Ba2LuBeO3(BO3) in Cm by r²SCAN -> average volume per atom 13.8 A^3/atom
Gd(NH2)F2 in P21/m by r2SCAN+rVV10 -> average volume per atom 9.9 A^3/atom
Li3Tl in Fm-3m by PBE -> density ρ 5.03 g/cc, E_compound − E_competing phases -11 meV/atom, cohesive energy E_c 1.94 eV per atom, density of states at the Fermi energy 0.39 per eV per atom
monosilane (SiH4) in I-42m by r2SCAN+D4 -> enthalpy of formation 0.00 eV per atom
Na2TaSbO6 in Fm-3m by PBE -> enthalpy of formation -2.06 eV per atom
elpasolite-type Cs2AgInF6 by HSE06 -> enthalpy of formation -2.50 eV per atom
RbCuS in P63/mmc, gap: HSE06, wavelength: 589, thickness: 500 by r2SCAN+rVV10 -> calculated Kane parameter E_p for the transition across the lowest direct bandgap 2.13 eV
KMgAlSb2 in I-4m2 by HSEsol -> average volume per atom 29.8 A^3/atom
L10 iron palladium by PBE -> net magnetization 1.65 μ_B/atom [observed: Fe0.5Pd0.5 (alloy, Fm-3m): saturation moment per atom 1.604 μB]
mercury(II) oxide (HgO) in P3112 by HSE06 -> calculated VBM–CBM gap 2.67 eV [observed: HgO (Pnma): band gap 2.2 eV]
ScCuGa in Pnma by PBE -> average volume per atom 16.8 A^3/atom
Cs2FeAuCl6 in I4/mmm by r2SCAN+U+rVV10 -> density ρ 4.49 g/cc, E_compound − E_competing phases 66 meV/atom
Dy2SeS2 in Pnma by PBE -> density ρ 5.68 g/cc, E_compound − E_competing phases 38 meV/atom
KC8Br in Pmmm by r²SCAN -> average volume per atom 15.3 A^3/atom
Tl3NbS4 in I-43m by r2SCAN+rVV10 -> compression modulus 28 GPa
Ho2Ni3Ge in R-3m by r²SCAN (remark: 4f moments left out) -> net magnetization 0.00 μ_B/atom
tantalum ditelluride (TaTe2) in P-3m1 by r2SCAN+D4 -> enthalpy of formation -0.41 eV per atom
LiOH·2H2O in I4cm by r2SCAN+rVV10 -> enthalpy of formation -1.27 eV per atom
K4PdSn4 in I-4 by r²SCAN -> net magnetization 0.00 μ_B/atom
Rb2CuInI6 in R3 by r2SCAN+rVV10 -> average volume per atom 39.7 A^3/atom
Cs2BaEuI6 in R3 by PBE -> enthalpy of formation -1.66 eV per atom
A15 Zr3Au by PBE -> enthalpy of formation -0.36 eV per atom
Mn2TiO6 in Pm by r2SCAN+rVV10 -> average volume per atom 10.0 A^3/atom
Rb2Li2SnO4 in C2/m by HSE06 -> enthalpy of formation -1.66 eV per atom
CsCrBr3 in C2/c by r2SCAN+U -> enthalpy of formation -1.45 eV per atom
KBa4Bi3O in I4/mcm by PBE -> average volume per atom 39.0 A^3/atom [observed: volume 37.22 Å³/atom (293 K, diffraction)]
Co3CuBe2Si2 in P-4m2 by r²SCAN -> compression modulus 205 GPa
K3CrBr5F in Pm by r2SCAN+U -> net magnetization 0.00 μ_B/atom
SiI2ClF5 in P1 by r2SCAN+D4 -> average volume per atom 22.7 A^3/atom
antifluorite Mg2Ge in Fm-3m by r²SCAN -> net magnetization 0.00 μ_B/atom
NaTe in P21/c by r2SCAN+rVV10 -> shear modulus G 13 GPa, Young's modulus 33 GPa
NbXeIBr4 in P-1, no spin by r2SCAN+rVV10 -> density ρ 4.38 g/cc, cohesive energy E_c 2.81 eV per atom